Calculated properties

We ran PBEsol+D3 on ordered Mg$_{0.5}$Zn$_{0.5}$Cl$_2$ [C2/m] (under biaxial strain of +1.6% in the (100) plane) (remark: doubtful) and found that its hole mass (harmonic mean over directions) is 1.010 m_e.
We ran MS2 on PbGe [F$\bar{4}$3m] and found that its volume is 32 Å³ per atom.
We ran PBE0@PBE on alpha-caesium chloride and found that its calculated band gap is 7.4 eV. Experiment gives CsCl (Pm-3m) a band gap of 8.3 eV.
When SnSi$_2$Ge$_3$ [Imm2] is calculated with PBEsol, the transverse speed of sound in a polycrystal is 3.183 km/s and the elastic Debye temperature is 366.4 K.
When rock-salt titanium(III) nitride (under biaxial strain of +3% in the (001) plane) is calculated with r2SCAN, the lowest optical phonon at the zone centre (negative if imaginary) is 430.1 cm⁻¹.
We ran PBEsol on ordered Ta$_{0.5}$Nb$_{0.5}$N [P$\bar{6}$m2] (under biaxial strain of -2.4% in the (0001) plane) and found that its volume is 10 Å³ per atom.
When a two-dimensional structure of SnNb$_3$Se$_2$S$_6$ (biaxial in-plane strain ε = +1.5%) is calculated with PBE, the calculated band gap is 0.0 eV.
We ran HSE06@PBE on Cs2InBiBrCl5 [I4mm] and found that its calculated smallest direct gap is 1.936 eV.
We ran WC on InCuNi [P3m1] and found that its density of states within about 0.2 eV of the Fermi level is 0.516 states/eV per atom.
When cubic strontium titanium trioxide (under biaxial strain of +3% in the (001) plane) is calculated with PBE, the volume is 13 Å³ per atom. In the lab, unstrained SrTiO3 (Pm-3m) shows a volume of 11.85 Å³/atom (diffraction).
When silver orthothiophosphate [Pmn2$_1$] (under biaxial strain of +1.2% in the (001) plane) is calculated with r2SCAN, the calculated band gap is 1.6 eV. As measured, unstrained Ag3PS4 (Pmn21) has a band gap of 2.43 eV (powder, diffuse reflectance).
When H$_2$NiO$_2$ [P3m1] is calculated with r2SCAN+rVV10 (remark: not the ground state), the magnetic moment is 0.4 μB per atom.
When Ga$_6$EuNa [P4/mmm] is calculated with r2SCAN+D3(BJ), the volume is 19 Å³ per atom.
When Re$_2$Si [I4/mmm] is calculated with PBE, the volume is 14 Å³ per atom.
When Ge$_7$C [P3m1] (under biaxial strain of +0.8% in the (0001) plane) is calculated with GFN1-xTB (tight binding), the volume is 22 Å³ per atom.
When SnGe [P63mc] is calculated with GFN1-xTB (tight binding), the transverse speed of sound in a polycrystal is 2.048 km/s and the elastic Debye temperature is 224.7 K.